First-principles data

When BaSrTa2O6 (barium strontium tantalum oxide) in Fm-3m is calculated with SevenNet-0 (machine-learned potential), the shear modulus (Hill average) is 75.21 GPa, the Young's modulus (Hill average) is 196.7 GPa, the Poisson's ratio (Hill average) is 0.308, the longitudinal speed of sound in a polycrystal is 5.745 km/s, the transverse speed of sound in a polycrystal is 3.028 km/s and the elastic Debye temperature is 420.0 K. We ran GGA-PBE on Ba2ScNbO6 (barium scandium niobium oxide) in Amm2 and found that its energy of formation is -3.08 eV per atom. We ran DFT-LDA on SrSeS in Cc (on the lattice of BaSeS) and found that its mean distance to the nearest neighbour is 2.565 Å and its mean distance from the Sr site to its 8 nearest neighbours is 3.203 Å. We ran WC on Fe2PdPt3Ni2 intermetallic in Cmmm and found that its net moment is 1.14 μB per atom. We ran rigid-ion Morse (force field) on Mg4ZnO5 in I4/m (remark: without LO-TO splitting) and found that its top optical phonon is 609 cm⁻¹. We ran optB88-vdW on YCrGe3 (yttrium chromium germanide) in P6_3/mmc (no spin) and found that its density of states within about 0.2 eV of the Fermi level is 0.702 states/eV per atom. When B2 AlRu in Pm-3m is calculated with AM05, the density of states within about 0.2 eV of the Fermi level is 0.778 states/eV per atom and the mean Fermi velocity is 5.664 10⁵ m/s. We ran GGA-PBE on AuCuMn2Sb2 in Cm (+1% uniaxial strain along [001]) and found that its volume is 20.6 Å³ per atom. When YLuTa2O8 (yttrium lutetium tantalum oxide) in P2 (at 3 GPa) is calculated with GGA-PBEsol, the longest distance from O to its first shell of neighbours is 1.976 Å and the change in volume is -1.914 %. When Sc3InN4 (scandium indium nitride) in P-43m is calculated with GGA-PBE, the density is 4.259 g/cm³, the mean distance to the nearest neighbour is 2.121 Å, the lattice constant a is 4.921 Å and the mean distance from the Sc site to its 4 nearest neighbours is 2.111 Å. When Ta5Mo3 in R32 is calculated with EAM (force field), the bulk modulus is 215 GPa. Experiment gives ZnS (zincblende, F-43m) at ambient pressure a band gap of 3.68 eV (300 K). When 10H-zinc sulfide in P6_3mc (at 4.5 GPa) is calculated with PBEsol0, the calculated smallest direct gap is 4.071 eV. When PbCuO2 (lead copper oxide) in P4/nmm (-0.8% biaxial strain in the (001) plane) is calculated with rev-vdW-DF2, the volume is 15.8 Å³ per atom. When Zr5C2N3 in C2/m is calculated with r2SCAN meta-GGA, the density of states within about 0.2 eV of the Fermi level is 0.264 states/eV per atom. We ran PBE+D3(BJ) on WReS2Se2 in Pm (+1.5% biaxial strain in the (001) plane) and found that its longest distance from S to its first shell of neighbours is 2.443 Å and its strain normal to the (001) plane is -0.977 %. When Nb2CSi in R-3m (at 15 GPa) is calculated with optB86b-vdW, the density of states within about 0.2 eV of the Fermi level is 0.641 states/eV per atom and the mean Fermi velocity is 4.711 10⁵ m/s. We ran GGA-PBE on β1-trinickel silicide (remark: doubtful) and found that its density of states within about 0.2 eV of the Fermi level is 0.477 states/eV per atom. When rock-salt indium monotelluride (at 4 GPa) is calculated with GGA-PBEsol, the density of states within about 0.2 eV of the Fermi level is 0.408 states/eV per atom. We ran optB88-vdW on rock-salt TaC in Fm-3m (remark: without LO-TO splitting) and found that its top optical phonon is 536 cm⁻¹. We ran LAK on HfTi2TaSi4 (hafnium titanium tantalum silicide) in Pmmm (at 4 GPa) and found that its density of states within about 0.2 eV of the Fermi level is 0.506 states/eV per atom. We ran GGA-PBEsol on a 2D slab of ZrSeTe and found that its density of states within about 0.2 eV of the Fermi level is 0.276 states/eV per atom. When NaLiNb2O6 (sodium lithium niobium oxide) in R3 (-1.5% biaxial strain in the (11-20) plane) is calculated with GGA-PBEsol, the volume is 11.7 Å³ per atom. When HgS (F-43m) is measured, the highest zone-centre phonon is 177 cm⁻¹ (film, optical spectra). When metacinnabar (mercury sulfide) is calculated with MACE-MPA-0+D3(BJ) (machine-learned potential) (remark: without LO-TO splitting), the top optical phonon is 169 cm⁻¹. As measured, unstrained CuAl0.5Ga0.5O2 (alloy, R-3m) has a band gap of 2.84 eV (optical absorption). We ran PBE0 on Cu2GaAlO4 (copper gallium aluminum oxide) in P-3m1 (+0.5% uniaxial strain along [11-20]) and found that its calculated band gap is 3.61 eV. We ran DFT-LDA on WPCl in P-6m2 (at 0.5 GPa) and found that its volume is 16.3 Å³ per atom. We ran GGA-PBE on ScGaTa2O8 (scandium gallium tantalum oxide) in Imm2 (at 5 GPa) and found that its longest distance from Ta to its first shell of neighbours is 2.070 Å and its change in volume is -2.391 %. When Nb4As3P in C2 (+0.8% biaxial strain in the (010) plane) is calculated with PET-MAD-S 1.6+D3(BJ) (machine-learned potential), the energy relative to the unstrained cell is 1.928 meV/atom and the mean in-plane stress, positive in tension is 2.336 GPa. We ran PET-OMat-S (machine-learned potential) on Fe6CoNi intermetallic in Amm2 and found that its energy of formation is 0.01 eV per atom. We ran LAK on Li3WF6 (lithium tungsten fluoride) in Fm-3m and found that its density of states within about 0.2 eV of the Fermi level is 1.572 states/eV per atom. When PbTiO2Se in P4/mmm is calculated with SCAN (remark: doubtful: it includes the strain energy of another functional's geometry), the energy of formation is -1.78 eV per atom. We ran rSCAN on KNaVNbO6 in Pmmm (remark: doubtful: it includes the strain energy of another functional's geometry) and found that its energy of formation is -2.48 eV per atom. When ScGaY2N4 in P-42m is calculated with GGA-PBE, the calculated band gap is 0.54 eV.